Zn₃PbSSe₃ [Pmm2], at the lattice parameters of PbCd₃SSe₃ | DD-PBE0 | theoretical Eg^dir: 2.010 eV
W₃GeO₈ [Immm] | PBEsol (remark: doubtful: the cell and its end members may not have kept one structure) | mixing energy relative to GeO₂ and WO₂ in the P42/mnm structure: 89.70 meV atom⁻¹
Ru₃W [Pmmn] | WC (remark: doubtful: it includes the strain energy of another functional's geometry) | total energy with respect to the P63/mmc structure: 15.51 meV atom⁻¹
CuSnAsTe [R3m] | HSE12+SOC | average volume per atom: 27.1 Å^3/atom
Nb2VMn [Fm-3m] | SCAN | average volume per atom: 14.9 Å^3/atom
Y4AgZn [P4/mmm] | r²SCAN+D3(BJ)+SOC | N(E) within ~0.2 eV of EF: 1.303 states/eV per atom
scheelite-type MoSrO₄ [I4₁/a] | r²SCAN+rVV10 | average volume per atom: 14.4 Å^3/atom; vs expt.: volume 14.64 Å³/atom (298 K, diffraction)
ZnS [P63mc], +1% uniaxial strain along [1-100] | r2SCAN | theoretical energy band gap: 2.67 eV; vs expt.: unstrained ZnS (cubic, F-43m): band gap 3.68 eV (298 K)
GaLaSe₂ [Pm] | r2SCAN | CBM effective mass: 0.49 m0
Ni₄Sc₂BCSi₂ [Amm2] | HSE06 | minimum optical phonon frequency ω_min at the Γ point (imaginary modes negative): 101.7 cm-1
Al₂In₄PSb₅ [P3m1], biaxially strained by +3% in the (0001) plane | r2SCAN (remark: without LO-TO splitting) | highest phonon wavenumber at q = 0 (without LO–TO splitting): 328 cm-1
GeBi₄Te₇ [P-3m1], shear strain of +4.5% between the [1-100] and [0001] directions | GFN1-xTB (tight binding) | minimum optical phonon frequency ω_min at the Γ point (imaginary modes negative): -156.4 cm-1
Ge5C [Imm2] | SevenNet-l3i5 (machine-learned potential) (remark: doubtful: it relaxed to a cell whose proportions differ from the given one's by over 8%) | average volume per atom: 19.2 Å^3/atom
anti-NiAs-type NbN, +1.5% uniaxial strain parallel to [1-100] | r2SCAN | mean transverse strain ε_trans: -0.348 %
ZnLuLi [P-62m] | r²SCAN+SOC | average volume per atom: 19.9 Å^3/atom
Ga₂Tl₂S₃Te [P3m1], 2 GPa | r²SCAN+D3(BJ) | relative change in volume ΔV/V0: -5.621 %
TaNbCN [R3m] | r²SCAN+SOC | N(E) within ~0.2 eV of EF: 0.268 states/eV per atom | average vF: 8.075 10⁵ m/s
Pb4SSe2Te [P2/m], -0.8% biaxial strain in the (001) plane | PET-OMat-S (machine-learned potential) | minimum optical phonon frequency ω_min at the Γ point (imaginary modes negative): -47.87 cm-1
MoWTi₂S₂Se₆ [Pmm2] | HSE06+D3(BJ) | theoretical energy band gap: 0.00 eV
SnAg₃Mg₂ [C2/m] | BEEF-vdW (remark: doubtful: the cells may differ in a second way, such as a distortion that only some of them made, so their differences needn't come from the stated change) | N(E) within ~0.4 eV of EF: 0.275 states/eV per atom
Al₄Ta [I4/m] | r2SCAN | N(E) within ~0.2 eV of EF: 0.511 states/eV per atom | direction-averaged Drude plasma frequency: 4.282 eV | ħω_p,ab: 4.679 eV | Drude ħω_p (c-axis component): 3.349 eV | mean ρ0 × λ over crystal directions: 12.93 10⁻¹⁶ Ω m² | ρ0λ within the basal plane: 10.86 10⁻¹⁶ Ω m²
ordered MgS₀.₅Se₀.₅ [R-3m], biaxially strained by -1% in the (0001) plane | LDA | strain energy: 1.792 meV atom⁻¹ | half-trace of the in-plane stress tensor (compression negative): -1.574 GPa
Al₅N₂P₂As [Imm2], at the lattice parameters of Ga₅N₂P₂As | PBEsol | theoretical Eg^dir: 1.307 eV
Ti₄NbZr₃Ge₄ [Amm2] | OFR2 (remark: doubtful: it includes the strain energy of another functional's geometry) | ΔEf: -0.71 eV per atom
CuSi2P3 [Imm2], at 3 GPa | r2SCAN (remark: without LO-TO splitting) | highest phonon wavenumber at q = 0 (without LO–TO splitting): 546 cm-1
BiLiSr [P6₃/mmc] | MACE-MPA-0+D3(BJ) (machine-learned potential) | second-order elastic constant C44: 32.44 GPa | ν (Hill average): 0.183 | vL (polycrystal): 3.462 km s⁻¹ | speed of sound (shear waves, polycrystal): 2.157 km s⁻¹ | Debye temperature from elastic wave velocities: 233.7 K
TiP-type ZrAs, shear strain of +3.6% between the [11-20] and [0001] directions | HSE12 | N(E) within ~0.2 eV of EF: 0.232 states/eV per atom
Ni₄CdSc [F-43m], -2% uniaxial strain parallel to [001] | HSE06 | N(E) within ~0.2 eV of EF: 0.441 states/eV per atom | strain energy: 2.197 meV atom⁻¹ | uniaxial tensile stress (negative in compression): -2.756 GPa
YLaKRbO₄ [P2/m] | PBEsol | average volume per atom: 17.5 Å^3/atom
LaScPtSi2 [I-4m2] | PBEsol | ρ0λ within the basal plane: 38.89 10⁻¹⁶ Ω m² | ρλ product along [001]: 41.96 10⁻¹⁶ Ω m² | ν (Hill average): 0.283 | vL (polycrystal): 5.126 km s⁻¹ | speed of sound (shear waves, polycrystal): 2.820 km s⁻¹ | Debye temperature from elastic wave velocities: 349.5 K
Nb₂Ti₂ZrHfN₆ [Amm2] | PBEsol (remark: doubtful: it relaxed to a cell whose proportions differ from the given one's by over 8%) | N(E) within ~0.4 eV of EF: 0.426 states/eV per atom | highest Gamma-point phonon wavenumber of the calculated cell: 634.4 cm-1 | mixing energy relative to ZrTiNbN₃ and HfTiNbN₃ in the I4mm structure: 0.443 meV atom⁻¹
Rb2TlAsO4 [Imm2] | PBEsol (remark: without LO-TO splitting) | highest phonon wavenumber at q = 0 (without LO–TO splitting): 779 cm-1